Compound	Space group	System	Theory	Remark	Result	observed
Ti2SSe3	-	sheet, +0.75% uniaxial strain in its plane, at right angles to a shortest lattice vector	GFN1-xTB (tight binding)	-	density of states within about 0.2 eV of the Fermi level 0.407 states/eV per atom; energy relative to the unstrained cell 0.181 meV/atom; uniaxial stress, positive in tension 0.271 N/m	-
InHfZr3AlN2	P3m1, trigonal	-	SevenNet-0 (machine-learned potential)	-	lowest optical phonon at the zone centre (negative if imaginary) 45.36 cm⁻¹	-
Hf3Mo3Sn2	R32, rhombohedral	(11-20) plane strained biaxially by -2.4%	DFT-PBEsol	-	volume 17.9 Å³ per atom	-
SnGeTe2	R-3m, rhombohedral	(0001) plane strained biaxially by +1.2%	MACE-MPA-0 (machine-learned potential)	-	lowest optical phonon at the zone centre (negative if imaginary) -48.90 cm⁻¹	-
GaAl2Sb3	P3m1, trigonal	-	PBE+D3	-	computed band gap 0.48 eV	-
Au	Fm-3m, cubic	-	DFT (r2SCAN)	doubtful	shear modulus (Hill average) 20.77 GPa; Young's modulus (Hill average) 59.64 GPa; Poisson's ratio (Hill average) 0.436; longitudinal speed of sound in a polycrystal 3.149 km/s; transverse speed of sound in a polycrystal 1.063 km/s; elastic Debye temperature 137.9 K	shear modulus = 28.5 GPa (polycrystal, hard drawn), Young's modulus = 79 GPa (annealed), Poisson's ratio = 0.42 (fcc), longitudinal speed of sound = 3240 m/s (293 K, hard-drawn), transverse speed of sound = 1.2 km/s (approximate), Debye temperature = 165 K (low-temperature value)
Tl2VO3	Pnma, orthorhombic	-	DFT (r2SCAN)	-	net magnetic moment 0.17 μB per atom	-
Co3Ni2Si10	Immm	-3% biaxial strain in the (100) plane	DFT-PBE	-	longest distance from Si to its first shell of neighbours 2.686 Å; strain normal to the (100) plane 2.321 %	-
Li13Sn5	P-3m1, trigonal	+0.8% [1-100] uniaxial strain	DFT-PBEsol	-	volume 17.6 Å³ per atom	unstrained Li13Sn5 (P-3m1): volume = 18.20 Å³/atom (diffraction)
TlNbSe2Te2	P-6m2	-	r2SCAN+D3(BJ)	-	volume 25.7 Å³ per atom	-
CsCrCl3	P6_3/mmc, hexagonal	-	DFT (LDA)	-	net magnetic moment 0.80 μB per atom	-
InTe	Immm, orthorhombic	-	DFT-PBE	-	volume 30.5 Å³ per atom	InTe (Fm-3m): volume = 29.22 Å³/atom (diffraction)
Mg2CdPCl3	P4/mmm, tetragonal	-	PET-OMAD-S (machine-learned potential)	-	elastic constant C44 30.76 GPa	-
LuVS4	I4_1/amd, tetragonal	-1% [110] uniaxial strain	DFT-PBEsol	-	hole mass (harmonic mean over directions) 1.008 m_e; energy relative to the unstrained cell 0.183 meV/atom; uniaxial stress, positive in tension -0.234 GPa	-
In2CO	R3m, rhombohedral	-	SevenNet-l3i5 (machine-learned potential)	-	elastic constant C44 38.12 GPa	-
Li5SbO5	C2/m, monoclinic	+1.5% [001] uniaxial strain	DFT-PBEsol	-	volume 9.8 Å³ per atom	unstrained Li5SbO5 (C2/m): volume = 9.64 Å³/atom (diffraction)
BaSi2	P4_132, cubic	at the lattice parameters of SrSi2	DFT-PBE	-	mean distance to the nearest neighbour 2.690 Å; mean distance from the Ba site to its 8 nearest neighbours 3.306 Å	-
SiCu3	Pm-3m, cubic	-	DFT-PBE	-	density of states within about 0.2 eV of the Fermi level 0.301 states/eV per atom	-
hexagonal close-packed Ta	-	-	PET-OMAD-S (machine-learned potential)	-	volume 18.1 Å³ per atom	Ta (P-421m): volume = 18.41 Å³/atom (diffraction)
SiGe	Pmma, orthorhombic	-1.6% [001] uniaxial strain	DFT-PBE	-	lowest optical phonon at the zone centre (negative if imaginary) 97.41 cm⁻¹	-
AlB2	P6/mmm, hexagonal	-	DFT (LDA)	-	volume 8.2 Å³ per atom	-
GeBi2Te4	-	sheet, +1% uniaxial strain along a shortest lattice vector	DFT-PBEsol	-	computed smallest direct gap 1.073 eV	-
Os2BSb	P21	on the lattice of Fe2BSb	RPBE	-	density of states within about 0.2 eV of the Fermi level 0.655 states/eV per atom	-
Sr3HfTi2O9	P-3m1, trigonal	(0001) plane strained biaxially by +1.5%	hybrid DFT (HSE06)	-	computed smallest direct gap 3.894 eV	-